{"compound": "LiCa3MgB3N6", "space_group": "R-3m", "system": "+3.6% biaxial strain in the (0001) plane, other dimensions held", "method": "PBEsol", "energy relative to the unstrained cell [meV/atom]": 21.40, "mean in-plane stress, positive in tension [GPa]": 7.414}
{"compound": "BSb (boron antimonide)", "space_group": "F-43m", "method": "PBE", "shear modulus (Hill average) [GPa]": 83.78, "Young's modulus (Hill average) [GPa]": 195.8, "elastic constant C11 [GPa]": 183.8, "elastic constant C12 [GPa]": 55.64, "elastic constant C44 [GPa]": 100.2}
{"compound": "W2MoO9", "space_group": "Cmmm", "method": "PBE", "lattice constant a [Å]": 5.416, "lattice constant b [Å]": 16.25, "lattice constant c [Å]": 3.829, "density [g/cm³]": 5.989, "mean distance to the nearest neighbour [Å]": 1.913}
{"compound": "Al3B3N4As2", "space_group": "P3m1", "system": "on the lattice of Al3B3N4P2", "method": "TPSS", "density of states within about 0.4 eV of the Fermi level [states/eV per atom]": 0.126}
{"compound": "HfSSe", "space_group": "P3m1", "system": "+4.5% uniaxial strain along [0001]", "method": "PBE+D3(BJ)", "lowest optical phonon at the zone centre (negative if imaginary) [cm⁻¹]": 105.0}
{"compound": "CdMg5O6", "space_group": "Cm", "method": "MACE-MPA-0 (machine-learned potential)", "formation energy [eV per atom]": -2.46}
{"compound": "GaTiTaO6", "space_group": "P4_2nm", "system": "at 7.5 GPa", "method": "r²SCAN0", "calculated band gap [eV]": 4.59}
{"compound": "Ge3C", "space_group": "P3m1", "method": "PBE", "remark": "doubtful", "mean Fermi velocity [10⁵ m/s]": 4.554}
{"compound": "Ge2Si2C", "space_group": "R3m", "system": "-1% biaxial strain in the (0001) plane", "method": "PBEsol", "strain normal to the (0001) plane [%]": 0.476}
{"compound": "SnGeSi4O12", "space_group": "C2", "system": "-1.6% biaxial strain in the (001) plane", "method": "PBEsol", "energy relative to the unstrained cell [meV/atom]": 1.928, "mean in-plane stress, positive in tension [GPa]": -1.083}
{"compound": "Ga3LuO6", "space_group": "Cm", "method": "PBE+D3", "electron effective mass [electron masses]": 0.26}
{"compound": "BiSeI (bismuth selenoiodide)", "space_group": "Pnma", "method": "HSE06@PBE", "calculated smallest direct gap [eV]": 2.181, "measured": "BiSeI (Pnma): smallest direct gap 1.39 eV (film, room-temperature photoluminescence peak)"}
{"compound": "AuCuV2Se4", "space_group": "P-6m2", "system": "at 10 GPa", "method": "PBE", "change in volume [%]": -11.12}
{"compound": "ZrPt3S4Se4", "space_group": "P2/m", "method": "rVV10", "density [g/cm³]": 7.156, "mean distance to the nearest neighbour [Å]": 2.526, "lattice constant a [Å]": 6.257, "lattice constant b [Å]": 3.708, "lattice constant c [Å]": 11.21, "β of the conventional cell [°]": 91.33}
{"compound": "Zn2SnSiO6", "space_group": "R3", "method": "rigid-ion Morse (force field)", "elastic constant C44 [GPa]": 88.87, "Poisson's ratio (Hill average)": 0.308, "longitudinal speed of sound in a polycrystal [km/s]": 7.411, "transverse speed of sound in a polycrystal [km/s]": 3.904, "elastic Debye temperature [K]": 605.9}
{"compound": "In2Al2O3S3", "space_group": "R3", "system": "at 15 GPa", "method": "PBE+D3", "density of states within about 0.2 eV of the Fermi level [states/eV per atom]": 0.168}
{"compound": "InAlPAs", "space_group": "Pm", "system": "+3% uniaxial strain along [010], other dimensions held", "method": "PBEsol", "calculated band gap [eV]": 0.82}
{"compound": "In3Ga5Te3Se5", "space_group": "P3m1", "system": "+1.5% biaxial strain in the (0001) plane", "method": "PET-OMat-S+D3(BJ) (machine-learned potential)", "energy relative to the unstrained cell [meV/atom]": 3.246, "mean in-plane stress, positive in tension [GPa]": 1.194}
{"compound": "TaSn2S5Se", "space_group": "P3m1", "method": "r²SCAN+rVV10", "calculated band gap [eV]": 0.00}
{"compound": "Fe3Co4Ni5", "space_group": "Pmm2", "method": "EAM (force field)", "volume [Å³ per atom]": 11.2}
{"compound": "hexagonal close-packed osmium", "system": "at 2.5 GPa", "method": "LAK", "volume [Å³ per atom]": 14.2, "measured": "Os (P63/mmc) at ambient pressure: volume 13.98 Å³/atom (diffraction)"}
{"compound": "Li2InSn", "space_group": "Fm-3m", "system": "at 4 GPa", "method": "r²SCAN", "density of states within about 0.2 eV of the Fermi level [states/eV per atom]": 0.226}
{"compound": "nickeline (nickel arsenide)", "space_group": "P6_3/mmc", "method": "LDA", "density of states within about 0.2 eV of the Fermi level [states/eV per atom]": 0.556, "mean Fermi velocity [10⁵ m/s]": 5.772}
{"compound": "Ta4FeTe4Se4", "space_group": "F-43m", "method": "MACE-MPA-0 (machine-learned potential)", "remark": "not the ground state", "formation energy [eV per atom]": -0.52}
{"compound": "K2Ti3VO9", "space_group": "C2/m", "method": "PBE+U", "lattice constant a [Å]": 18.62, "lattice constant b [Å]": 3.831, "lattice constant c [Å]": 12.12, "β of the conventional cell [°]": 107.2}
{"compound": "ordered Mg0.25Zn0.75O", "space_group": "P3m1", "method": "MACE-MPA-0 (machine-learned potential)", "volume [Å³ per atom]": 12.3}
{"compound": "V2MnCoAs2", "space_group": "R3m", "system": "-4.5% biaxial strain in the (11-20) plane, other dimensions held", "method": "PET-OMat-S (machine-learned potential)", "energy relative to the unstrained cell [meV/atom]": 78.31, "mean in-plane stress, positive in tension [GPa]": -22.34}
{"compound": "RhCuAl2", "space_group": "Fm-3m", "method": "PET-OMat-S (machine-learned potential)", "remark": "without LO-TO splitting", "highest zone-center phonon [cm⁻¹]": 297}
{"compound": "Pb2Al", "space_group": "I4/mmm", "method": "PBE", "remark": "doubtful", "mean Fermi velocity [10⁵ m/s]": 9.017}
{"compound": "Fe3Ni2", "space_group": "P4/mmm", "system": "+0.75% biaxial strain in the (100) plane", "method": "PBE", "density of states within about 0.2 eV of the Fermi level [states/eV per atom]": 0.695, "spin polarisation near the Fermi level [%]": -41.97, "largest spin moment on one atom [μB]": 2.655, "energy relative to the unstrained cell [meV/atom]": 1.458, "mean in-plane stress, positive in tension [GPa]": 2.902, "measured": "unstrained Fe0.6Ni0.4 (alloy, Fm-3m): ordered moment 2.44 μB (polycrystal, for Fe, 298 K, disordered, neutron scattering)"}
{"compound": "ordered Mg0.5Zn0.5O", "space_group": "P3m1", "method": "PBEsol", "remark": "without LO-TO splitting", "highest zone-center phonon [cm⁻¹]": 535}
{"compound": "Ba2ZrTiO6", "space_group": "P4/mmm", "method": "LDA", "remark": "doubtful", "electron effective mass [electron masses]": 0.65}